Calculated properties

According to r²SCAN, zinc-blende gallium mononitride has a volume of 11 A^3/atom. In the lab, GaN (P63mc) shows a volume of 11.52 Å³/atom (diffraction). At the GGA-PBEsol level, orthorhombic Si4TaTi3 in Pmmm, #47 (at 3 GPa) shows an electronic density of states near the Fermi level (within about 0.2 eV) of 0.556 states/eV per atom. At the GGA-PBEsol level, rhombohedral Co2MnPd2 in R3m, #160 (-2.4% biaxial strain in the (0001) plane) (remark: doubtful) shows an electronic density of states near the Fermi level (within about 0.2 eV) of 1.354 states/eV per atom, a highest spin magnetic moment among all atomic sites of 2.807 μB and a strain energy of 14.63 meV per atom. At the PET-OMat-S (machine-learned potential) level, orthorhombic Pt2Ru in Immm, #71 shows a volume of 15 A^3/atom. According to GGA-PBEsol, rhombohedral diindium trioxide (-2% biaxial strain in the (0001) plane) has a lattice strain perpendicular to the (0001) planes of 2.257 %. At the GGA-PBEsol level, GeHfO4 in P312 shows a volume of 25 A^3/atom. As measured, GeHfO4 (I41/a) has a volume of 10.34 Å³/atom (diffraction). At the PBE+D3(BJ) level, trigonal S4Se2Sn3 in P3m1, #156 (+1.2% biaxial strain in the (0001) plane) shows a strain energy of 2.568 meV per atom and a mean in-plane stress (negative in compression) of 1.541 GPa. At the r²SCAN level, L21 CuNi2Sb (remark: doubtful: it includes the strain energy of another functional's geometry) shows a formation enthalpy of -0.1 eV per atom.